DFT results

At the DFT (PBEsol) level, Li2Mn3Te4 (Cm) shows an atomic volume of 25 Å³/atom. According to DFT (r2SCAN), Ag2CuIn4 (C2/m) has an atomic volume of 21 Å³/atom. According to DFT (r2SCAN), AsNi2PRh2 (P4mm) has an atomic volume of 12 Å³/atom. At the hybrid DFT (HSE06) level, InS3Y4 (I4/mmm) shows an atomic volume of 23 Å³/atom. At the hybrid DFT (HSE06) level, wurtzite zinc telluride (P6_3mc) shows an atomic volume of 29 Å³/atom. Measurements on it find a volume of 27.59 Å³/atom (diffraction). At the DFT (PBEsol) level, lanthanum indate (Imma) shows an atomic volume of 14 Å³/atom. Measurements on LaInO3 (Pnma) find a volume of 13.97 Å³/atom (295 K, diffraction). At the DFT (PBEsol) level, TaCo (Cmcm) shows an atomic volume of 14 Å³/atom. At the PET-OMat-S (machine-learned potential) level, VNiPtSi3 (I212121) shows an atomic volume of 15 Å³/atom. According to r²SCAN+D3(BJ)-ATM, O4PdSr2 (Pbam) has an atomic volume of 14 Å³/atom. According to DFT (r2SCAN), Cu2LaO2SSbSe (Imm2) has an atomic volume of 17 Å³/atom. According to DFT (r2SCAN), C3LuSc3 (Cc) has an atomic volume of 14 Å³/atom. At the DFT (PBEsol) level, Bi3Sr2 (Pnna) shows an atomic volume of 34 Å³/atom. Experimentally, it has a volume of 35.03 Å³/atom (diffraction). According to MACE-MPA-0+D3(BJ) (machine-learned potential), Cd3HgS4 (Pm) has an atomic volume of 26 Å³/atom. According to DFT (r2SCAN), SbP5 (P21/m) has an atomic volume of 22 Å³/atom. At the DFT (PBEsol) level, Al2Fe5 (R-3m) shows an atomic volume of 12 Å³/atom. According to DFT (PBEsol), CSi8Sn (Cm) has an atomic volume of 19 Å³/atom. According to r²SCAN+SOC, InSbSn (R3m) has an atomic volume of 30 Å³/atom. According to hybrid DFT (HSE06), Ag5CuSn6 (R-3) has an atomic volume of 23 Å³/atom. According to DFT (r2SCAN), Ga2VZr6 (P-62m) (remark: doubtful: it relaxed to a cell whose proportions differ from the given one's by over 8%) has an atomic volume of 21 Å³/atom. At the MACE-MPA-0 (machine-learned potential) level, Au2In2Ni3 (R-3m) shows an atomic volume of 16 Å³/atom. At the hybrid DFT (HSE06) level, BeHg2Te5Zn2 (P1) shows an atomic volume of 30 Å³/atom. At the DFT (r2SCAN) level, Sc6Ag5AuAl6 (P3) shows an atomic volume of 19 Å³/atom. According to DFT (r2SCAN), CCoFe2Y (P4/mmm) (remark: doubtful) has an atomic volume of 13 Å³/atom. At the PET-OMat-S (machine-learned potential) level, MnNiSn (P6_3/mmc) shows an atomic volume of 15 Å³/atom. At the DFT (r2SCAN) level, CaAl2Si2-type As2BaMg2 (P-3m1) shows an atomic volume of 27 Å³/atom. At the DFT (PBEsol) level, MoSiV6 (Pm-3) shows an atomic volume of 13 Å³/atom. At the SevenNet-l3i5 (machine-learned potential) level, VCo3 (Pm-3m) shows an atomic volume of 11 Å³/atom. In the lab, VCo3 (P6/mmm) shows a volume of 11.21 Å³/atom (diffraction). At the DFT (PBEsol) level, Ge4MgO10Zn (C2) shows an atomic volume of 11 Å³/atom. According to DFT (PBEsol), Rh4CoNi5 (C2/m) has an atomic volume of 12 Å³/atom. At the PET-OMat-S (machine-learned potential) level, CN3Nb3Zr (P3m1) shows an atomic volume of 11 Å³/atom. According to DFT-LDA, cadmium selenide (Pmmn) has an atomic volume of 30 Å³/atom. In the lab, CdSe (P63mc) shows a volume of 28.05 Å³/atom (diffraction). According to SevenNet-0 (machine-learned potential), Al3InO6 (C2/m) has an atomic volume of 10 Å³/atom.